When SrS2 [C2/c] is calculated with PET-MAD-S 1.6 (machine-learned potential), the average κ_L at 300 K is 3.523 W/mK and the isotropic average of the lattice thermal conductivity tensor at 300 K in the absence of isotopic disorder is 3.540 W/mK.
We ran SevenNet-0 (machine-learned potential) on Al3Ga2O8 [C2/m, No. 12] (-1% biaxial strain parallel to (010)) and found that its minimum optical phonon frequency ω_min at the Γ point (imaginary modes negative) is 142.8 cm^-1.
When magnesium carbodiimide [Pnma, No. 62] is calculated with SCAN, the theoretical band gap is 4.95 eV.
When AgScO2 [P6_3/mmc, No. 194] is calculated with PET-OMAD-S (machine-learned potential), the minimum optical phonon frequency ω_min at the Γ point (imaginary modes negative) is 17.67 cm^-1, the average κ_L at 300 K is 16.72 W/mK, the κ_ph(300 K) perpendicular to the c axis is 15.19 W/mK, the κ_L along the c axis at 300 K is 19.77 W/mK and the isotropic average of the lattice thermal conductivity tensor at 300 K in the absence of isotopic disorder is 16.77 W/mK.
When Ag2CuPt [P4mm, No. 99] is calculated with PBEsol, the mean density of states in a window of roughly ±0.2 eV centred on E_F is 0.362 states/eV per atom, the mean Fermi speed is 8.169 10⁵ m/s, the isotropic shear modulus μ (Hill approximation) is 49.79 GPa, the aggregate Young's modulus Y (VRH) is 135.4 GPa, the elastic stiffness c11 is 241.4 GPa and the elastic stiffness c12 is 103.0 GPa.
When Al3Cu [Pm-3n, No. 223] is calculated with PET-OMAD-S (machine-learned potential), the minimum optical phonon frequency ω_min at the Γ point (imaginary modes negative) is 34.53 cm^-1.
We ran HISS on RuV2Ti [F-43m, No. 216] (at 3 gigapascals) and found that its average volume per atom is 13.3 Å^3/atom.
We ran r2SCAN on Cs2PbZn2Te4 [C2/m] (remark: without LO-TO splitting) and found that its ω_max(Γ) is 193 cm^-1.
We ran MACE-MPA-0 (machine-learned potential) on AlWO4 [Cmmm, No. 65] ((010) biaxial strain, ε_∥ = +3.6%, ε_⊥ = 0) (remark: doubtful: it relaxed to a cell whose proportions differ from the given one's by over 8%; without LO-TO splitting) and found that its ω_max(Γ) is 660 cm^-1.
We ran PBEsol on indium monobismuthide [P4/nmm, No. 129] ((001) biaxial strain, ε_∥ = +2.4%, ε_⊥ = 0) and found that its minimum optical phonon frequency ω_min at the Γ point (imaginary modes negative) is 35.19 cm^-1.
We ran PBEsol on Pb8S3Se4Te [R3m] (remark: doubtful: the gap is so narrow that the bands may be inverted) and found that its electron band mass is 0.11 mₑ.
When Ca4GeSe5 [I4, No. 79] is calculated with HSE06, the minimum optical phonon frequency ω_min at the Γ point (imaginary modes negative) is 54.92 cm^-1.
When PbSn3Mo4O16 [R3, No. 146] is calculated with PBEsol, the longitudinal wave speed c_L in a polycrystal is 2.798 km/s, the transverse elastic wave velocity in the polycrystal is 1.694 km/s and the θ_D from the mean sound velocity is 220.5 K.
When Al4IrPdLa2 [Amm2, No. 38] is calculated with PBEsol, the average volume per atom is 20.4 Å^3/atom.
We ran r2SCAN on Ga2ZnGeN4 [I-42m, No. 121] (+3% biaxial strain parallel to (001)) and found that its energy relative to the unstrained structure is 15.00 meV per atom and its average of the two in-plane principal stresses (tension taken as positive) is 6.875 GPa.
We ran r2SCAN on RuMn2C6As6 [P-31m, No. 162] and found that its minimum optical phonon frequency ω_min at the Γ point (imaginary modes negative) is 28.91 cm^-1.
We ran HSE06 on In2Ga2SbAs3 [C2] and found that its harmonic average of the effective mass of holes over crystal directions is 0.079 mₑ and its ΔE_mix vs. I-42d InGaAs2 and I-42d InGaSb2 is 15.80 meV per atom.
We ran PBEsol on TaPd [P4/nmm] (+1.5% biaxial strain in the (001) plane) and found that its minimum optical phonon frequency ω_min at the Γ point (imaginary modes negative) is 130.4 cm^-1.
We ran HSE06 on Al4Ni5Hf [P4/mmm, No. 123] and found that its theoretical band gap is 0.00 eV.
When C49 hafnium digermanide (+2% axial strain in the [001] direction) is calculated with PBEsol, the minimum optical phonon frequency ω_min at the Γ point (imaginary modes negative) is 69.78 cm^-1.
We ran LDA on Al5InAs3Sb3 [P3m1, No. 156] (remark: doubtful: the gap is so narrow that the bands may be inverted) and found that its electron band mass is 0.06 mₑ.
We ran GW (G0W0@HSE06) on VAsO5 [P4/nmm] (on the lattice of VPO5) and found that its theoretical minimum direct band gap is 4.922 eV.
When B2NP [I-42d, No. 122] (-1% axial strain in the [100] direction) is calculated with PBEsol (remark: without LO-TO splitting), the ω_max(Γ) is 933 cm^-1.
We ran rSCAN on LiYNiSi [F-43m] and found that its harmonic average of the effective mass of holes over crystal directions is 0.319 mₑ.
When FeMn3Al4 [P4/mmm] is calculated with PBEsol (remark: doubtful: it relaxed to a cell whose proportions differ from the given one's by over 8%), the net magnetization is 0.75 Bohr magnetons per atom.
We ran PBEsol on RuV5 [Cmmm, No. 65] (+1.5% biaxial strain parallel to (100)) and found that its minimum optical phonon frequency ω_min at the Γ point (imaginary modes negative) is 208.9 cm^-1.
When ordered Sn0.4Si0.1Ge0.5 [Imm2, No. 44] ((010) biaxial strain, ε_∥ = -3%, ε_⊥ = 0) is calculated with MACE-MPA-0 (machine-learned potential) (remark: without LO-TO splitting), the ω_max(Γ) is 308 cm^-1.
We ran HSE12s on AuV [P4/nmm, No. 129] (at 16 gigapascals) (remark: doubtful; without LO-TO splitting) and found that its ω_max(Γ) is 286 cm^-1.
When PbCuRhTi [F-43m, No. 216] is calculated with PBEsol, the E_form is -0.16 eV/atom.
When MgRb2I3Cl [Immm, No. 71] is calculated with SevenNet-l3i5 (machine-learned potential), the average volume per atom is 40.2 Å^3/atom.
We ran HSE06 on pyrochlore Lu2V2O7 [Fd-3m] (at 3 GPa) and found that its max. atomic spin moment m_s is 0.876 μ_B. Experiment gives Lu2V2O7 (Fd-3m) at ambient pressure an ordered moment of 0.97 μB (powder, for V, 5 K, SQUID saturation moment per V).
We ran OFR2 on MnFeGa [I4mm] and found that its net magnetization is 1.35 Bohr magnetons per atom.